Calculated properties

## CuIn2 [Fm-3m], on the lattice of AuIn2
r²SCAN results
lowest optical-branch frequency at the BZ center (negative for an imaginary mode): 93.06 cm⁻¹

## rhombohedral InTlSe$_3$ [No. 160]
r²SCAN+rVV10 results
remark: doubtful
N(E) within ~0.2 eV of E$_F$: 0.162 states/eV per atom

## InBi$_2$SbS$_6$, 2D form
HSE06@PBE results
remark: doubtful
E$_{vac}$ − E$_{VBM}$: 6.2 eV

## HfTa2W4N7 [C2/m]
r²SCAN results
N(E) within ~0.4 eV of E$_F$: 0.249 states/eV per atom

## In2GaAlO6 [Cm]
GGA-PBE results
remark: doubtful
hole effective mass (harmonic mean over directions): 3.492 m₀

## tetragonal indium(II) selenide [No. 140]
GGA-PBE results
remark: without LO-TO splitting
highest optical phonon frequency at Γ: 220 cm⁻¹
lab value: InSe (gamma (layered), R3m): highest zone-centre phonon = 227 cm⁻¹ (Raman)

## tetragonal PbZrBa$_2$O$_6$ [No. 123]
GGA-PBE results
lowest optical-branch frequency at the BZ center (negative for an imaginary mode): 69.71 cm⁻¹

## 10H-ZnS [P63mc], +1.6% biaxial strain in the (10-10) plane, other dimensions held
HSE06@PBE results
calculated min. direct gap: 3.202 eV
lab value: unstrained ZnS (β, F-43m): band gap = 3.54 eV (300 K)

## orthorhombic lithium indium disulfide [No. 33]
r²SCAN results
ε$_s$: 8

## D022-Ga$_3$Ti, +1.6% biaxial strain in (100), no Poisson relaxation
GGA-PBEsol results
remark: doubtful
average in-plane stress (tensile positive): 3.678 GPa

## tetragonal Ga$_2$Fe$_6$C [No. 123], (100) biaxial strain, ε = -3.6%
LDA (VWN) results
total magnetic moment per atom: 1.0 μB per atom

## MnNi2O4 [Fd-3m]
GGA-PBEsol results
remark: not the ground state
density ρ: 5.846 g/cc
mean nearest-neighbour distance: 1.889 Å
lattice parameter along the a axis: 8.128 Å
average distance from the Ni site to its 6 nearest neighbors: 1.980 Å

## delta′-LiAl3 [Pm-3m], +6.75% shear strain between [001] and [110]
r²SCAN+D3(BJ)-ATM results
remark: without LO-TO splitting
highest optical phonon frequency at Γ: 431 cm⁻¹

## rhombohedral MnSbS$_3$ [No. 148], (0001) biaxial strain, ε = -2.4%
vdW-DF-C09 results
m$_e$*: 0.77 m₀

## GaAlNAs [R3m], +1.5% biaxial strain in the (0001) plane, other dimensions held
r²SCAN results
mean nearest-neighbour distance: 2.072 Å
distance from aluminum to the closest atom in its first coordination shell: 1.876 Å
longest Al bond length in the first coordination shell: 1.876 Å

## monoclinic TiWSi$_2$ [No. 6], -0.8% [100] uniaxial strain
PET-MAD-S 1.6 (machine-learned potential) results
cell volume per atom: 14 Å³/atom